Simulation summary

Within MACE-MPA-0 (machine-learned potential), monoclinic In2Cd3GeO8 (space group #8) (under uniaxial strain of -3% in the [100] direction, other dimensions fixed) is found to have a ΔE vs. the undeformed cell of 8.518 meV per atom and a σ (uniaxial, tension positive) of -6.403 GPa. orthorhombic PdPtSi (space group #38) was studied in PET-MAD-S 1.6 (machine-learned potential), where its Hill shear modulus equals 39.78 GPa and its E_Hill equals 111.4 GPa. tetragonal SnTi2BaS6 (space group #123) (in the PbTi2SnS6 lattice) was studied in DFT-PBE, where its calculated VBM–CBM gap equals 0.00 eV. trigonal Ta5Ti3C4 (space group #156) ((0001)-plane biaxial strain: -2%) was studied in PET-OMat-S (machine-learned potential), where its ΔE vs. the undeformed cell equals 15.15 meV per atom and its average in-plane stress (σxx + σyy)/2 (tensile > 0) equals -9.274 GPa. Within B3PW91, monoclinic AuAgK4SbAs (space group #8) ((001)-plane biaxial strain: +0.75%) is found to have a calculated smallest direct gap of 2.162 eV. monoclinic Mn2Rh2SbIn3 (space group #6) was studied in vdW-DF2, where its magnetization M equals 0.00 μB/atom. Within r2SCAN+D3(BJ), zinc-blende boron phosphide is found to have an average volume per atom of 11.5 Å^3/atom. Experimentally, it has a volume of 11.68 Å³/atom (diffraction). Hf2NbCN2 (space group Imm2) was studied in PET-OMat-S (machine-learned potential), where its wavenumber of the lowest-lying optical phonon at the Brillouin zone centre (negative if imaginary) equals 116.9 cm-1. tetragonal CdZnLi2P2 (space group #115) (uniaxial [100] strain of +1%) was studied in DFT-PBE, where its average volume per atom equals 17.6 Å^3/atom. hexagonal CaSrO2 (space group #187) was studied in DFT-PBEsol (remark: without LO-TO splitting), where its highest phonon wavenumber at q = 0 (without LO–TO splitting) equals 496 cm-1. Within DFT-PBE, hexagonal Nb2SrBa3O9 (space group #194) (at p = 4 GPa) is found to have a reciprocal of the direction-averaged inverse hole effective mass of 2.377 m0. monoclinic SnC2O6 (space group #5) was studied in DFT-PBEsol, where its K0 equals 99 GPa. Within rev-vdW-DF2, YGe2SbTe5 (space group P3m1) (at 4 GPa) is found to have an average volume per atom of 28.0 Å^3/atom. Within DFT-r2SCAN, tetragonal SnSiO4 (space group #109) ((001)-plane biaxial strain: -2.4%) is found to have a cell parameter a of 6.218 Å, a c of 5.983 Å, a ρ of 6.052 g/cm^3, a mean NN distance of 1.801 Å, a smallest first-neighbour distance of tin of 1.955 Å and a maximum distance from Sn to its first-shell neighbors of 2.053 Å. Within DFT-r2SCAN, orthorhombic Ti3Ca2BaO9 (space group #65) (at p = 1.5 GPa) is found to have a cell parameter a of 5.523 Å, a length of lattice vector b of 16.50 Å, a c of 3.893 Å, a ρ of 4.730 g/cm^3, a mean NN distance of 2.088 Å and a smallest first-neighbour distance of oxygen of 1.919 Å. Within DFT (LDA), orthorhombic Ni5PtFeMn (space group #71) is found to have a DOS within ~0.2 eV of EF of 0.860 states/eV per atom, a degree of spin polarisation around EF of -26.00 % and a max. atomic spin moment ms of 3.039 μB. orthorhombic H2TeO4 (metatelluric acid) (space group #19) was studied in DFT (LDA), where its reciprocal of the direction-averaged inverse hole effective mass equals 4.487 m0. orthorhombic Ni3Fe2Mn (space group #47) was studied in DFT-PBEsol, where its magnetization M equals 1.40 μB/atom. SnGe3S2Se2 (space group Pm) (+2.4% uniaxial strain along [010]) was studied in GW (G₀W₀@PBE), where its calculated VBM–CBM gap equals 1.08 eV. Within WC, a nanosheet of Sn2SSe is found to have an IP of 4.25 eV. hexagonal InTe (indium monotelluride) (space group #194) was studied in HSE06@PBE, where its calculated VBM–CBM gap equals 0.71 eV. As measured, InTe (P63/mmc) has a band gap of 2.1 eV (film, 1 layer, scanning tunnelling spectroscopy). A nanosheet of BiSnSbTe4 (+3% in-plane uniaxial strain perpendicular to the shortest lattice vector, other dimensions fixed) was studied in DFT-PBE, where its reciprocal of the direction-averaged inverse hole effective mass equals 0.403 m0, its ΔE vs. the undeformed cell equals 4.865 meV per atom and its uniaxial stress (tension positive) equals 2.142 N/m. orthorhombic tridymite (silica) (space group #20) (uniaxial [100] strain of -2.4%) was studied in Tersoff (force field), where its average volume per atom equals 15.4 Å^3/atom. In experiments on unstrained SiO2 (C2221), the volume is 15.08 Å³/atom (diffraction). trigonal Pt3TeSe5 (space group #156) was studied in PBE+D3(BJ), where its average volume per atom equals 20.5 Å^3/atom. orthorhombic GeH2 (germylene) (space group #19) was studied in HSE06@PBE, where its calculated VBM–CBM gap equals 1.58 eV. Within HSE06@PBE, K4NaAgCl6 (space group Cmmm) (+3.38% shear strain between [010] and [001]) is found to have a calculated smallest direct gap of 5.158 eV. Within DFT-PBEsol, tetragonal IrHfCaSrO6 (space group #82) is found to have a DOS within ~0.2 eV of EF of 0.441 states/eV per atom, a degree of spin polarisation around EF of -47.86 % and a max. atomic spin moment ms of 0.528 μB. InGa3N4 (space group P3m1) was studied in HSEsol, where its calculated smallest direct gap equals 1.645 eV. Experiment gives InGa3N4 (alloy, P63mc) a band gap of 2.55 eV (film, 105 nm, 295 K, optical transmission). Within DFT-PBEsol, monoclinic ZrGeSi2O8 (space group #12) (at p = 4 GPa) is found to have an average volume per atom of 9.3 Å^3/atom. cubic BaFI (space group #216) was studied in PET-MAD-S 1.6 (machine-learned potential) (remark: without LO-TO splitting), where its highest phonon wavenumber at q = 0 (without LO–TO splitting) equals 125 cm-1. trigonal TiPbN2 (space group #156) was studied in PET-MAD-S 1.6+D3(BJ) (machine-learned potential), where its wavenumber of the lowest-lying optical phonon at the Brillouin zone centre (negative if imaginary) equals 79.02 cm-1. rhombohedral Cu2NiPt (space group #160) was studied in EAM (force field), where its elastic stiffness constant C44 equals 43.48 GPa, its VRH Poisson's ratio equals 0.349, its aggregate compressional wave velocity VP equals 3.981 km/s, its transverse acoustic velocity vT in polycrystalline form equals 1.918 km/s and its Debye temperature ΘD from the average sound velocity equals 279.0 K.